Q: What does r2SCAN give for CaTl$_2$As$_2$ [No. 194]?
A: The elastic constant C33 is 79.92 GPa, the elastic constant C44 is 20.43 GPa, the Poisson's ratio (Hill average) is 0.258, the longitudinal speed of sound in a polycrystal is 3.306 km/s, the transverse speed of sound in a polycrystal is 1.887 km/s and the elastic Debye temperature is 204.3 K.

Q: What does r2SCAN give for Pd$_2$AgSn [No. 123] (on the lattice of Pd2CuSn)?
A: The density of states within about 0.2 eV of the Fermi level is 0.410 states/eV per atom, the mean Fermi velocity is 6.808 10⁵ m/s, the shear modulus (Hill average) is 61.44 GPa, the Young's modulus (Hill average) is 168.8 GPa, the elastic constant C11 is 277.1 GPa and the elastic constant C12 is 185.7 GPa.

Q: What does HSE06 give for Mg$_2$NiO$_4$ [No. 65]?
A: The volume is 10.0 Å³ per atom.

Task: estimate the PBEsol result for Sc$_3$S$_4$ [No. 12] (-2.25% biaxial strain in the (010) plane, other dimensions held).
Answer: calculated band gap 0.00 eV

Q: What does DD-r²SCANH give for RbTlF$_2$ [No. 38]?
A: The calculated band gap is 5.86 eV.

Task: estimate the SevenNet-0 (machine-learned potential) result for Hf2NbWC4 [C2/m] (remark: without LO-TO splitting).
Answer: highest zone-center phonon 647 cm⁻¹

Q: What does PBEsol give for NiWP$_2$ [No. 194]?
A: The density of states within about 0.2 eV of the Fermi level is 0.254 states/eV per atom, the shear modulus (Hill average) is 121.7 GPa, the Young's modulus (Hill average) is 307.6 GPa, the elastic constant C11 is 336.8 GPa, the elastic constant C12 is 145.9 GPa and the elastic constant C13 is 149.2 GPa.

Q: What does EAM (force field) give for CuAl$_2$ [No. 139]?
A: The shear modulus (Hill average) is 37.31 GPa, the Young's modulus (Hill average) is 99.73 GPa, the elastic constant C11 is 157.0 GPa, the elastic constant C12 is 65.04 GPa, the elastic constant C13 is 86.45 GPa and the elastic constant C33 is 125.6 GPa.
Experiment gives CuAl2 (I4/mcm) a shear modulus of 41.4 GPa (4.2 K, ultrasonic pulse-echo) and a Young's modulus of 103 GPa.

Q: What does HSE06+D3(BJ) give for C$_6$H$_{10}$INO$_2$ [No. 2] (at 4 GPa)?
A: The volume is 8.2 Å³ per atom.
Experimentally, C6H10INO2 (P-1) at ambient pressure has a volume of 10.57 Å³/atom (293 K, diffraction).

Task: estimate the r²SCAN+SOC result for Zr$_3$Zn$_4$Si$_2$ [No. 189].
Answer: volume 16.4 Å³ per atom

Task: estimate the r²SCAN+rVV10 result for ZrSnS$_2$Te$_2$ [No. 164] (remark: doubtful).
Answer: density of states within about 0.2 eV of the Fermi level 0.287 states/eV per atom

Q: What does vdW-DF3-opt2 give for BaLaTi$_2$O$_5$ [No. 123]?
A: The density of states within about 0.2 eV of the Fermi level is 0.383 states/eV per atom.

Task: estimate the r²SCAN+SOC result for TiRu$_3$ [No. 221].
Answer: density of states within about 0.2 eV of the Fermi level 1.097 states/eV per atom and mean Fermi velocity 4.542 10⁵ m/s

Q: What does PBEsol+DMFT give for Ti$_2$In$_3$ [No. 83]?
A: The largest lasting moment of a d shell in the paramagnet is 0.273 μB, the largest instantaneous moment of a d shell is 1.689 μB and the mass enhancement of the quasiparticles is 1.295.

Task: estimate the r2SCAN result for Rb2UO4 [I4/mmm].
Answer: hole mass (harmonic mean over directions) 2.782 m_e

Task: estimate the rSCAN result for AuSn [No. 123].
Answer: calculated band gap 0.00 eV
Measurements on AuSn (B8_1, P63/mmc) find a band gap of 0 eV (a metal, no gap).

Q: What does PBEsol give for SrPdBr$_6$ [No. 148] (+2% uniaxial strain along [1-100])?
A: The energy relative to the unstrained cell is 0.455 meV/atom and the uniaxial stress, positive in tension is 0.254 GPa.

Q: What does r2SCAN give for SnGeAs$_2$ [No. 122] (remark: doubtful: it relaxed to a cell whose proportions differ from the given one's by over 8%)?
A: The volume is 25.6 Å³ per atom.

Task: estimate the optPBE-vdW result for AgCuHgGeTe$_4$ [No. 82] (+1.6% uniaxial strain along [110]).
Answer: energy relative to the unstrained cell 0.882 meV/atom and uniaxial stress, positive in tension 0.589 GPa

Task: estimate the vdW-DF-cx result for IrWO$_4$ [No. 109] (+1.6% uniaxial strain along [100], other dimensions held).
Answer: density of states within about 0.4 eV of the Fermi level 0.474 states/eV per atom

Q: What does PBEsol give for Pb$_2$ZnHgTe$_4$ [No. 10] (at 3 GPa)?
A: The volume is 27.4 Å³ per atom.

Task: estimate the HSE06 result for BaLa$_2$Ir [No. 166] (-1% biaxial strain in the (0001) plane).
Answer: volume 41.4 Å³ per atom

Task: estimate the r²SCAN+D3(BJ) result for V5Se2 [I4/mmm] (remark: without LO-TO splitting).
Answer: highest zone-center phonon 331 cm⁻¹

Task: estimate the PET-OMAD-S (machine-learned potential) result for GaAl3AsSb3 [P3m1] (+1% biaxial strain in the (10-10) plane).
Answer: energy relative to the unstrained cell 1.850 meV/atom and mean in-plane stress, positive in tension 1.064 GPa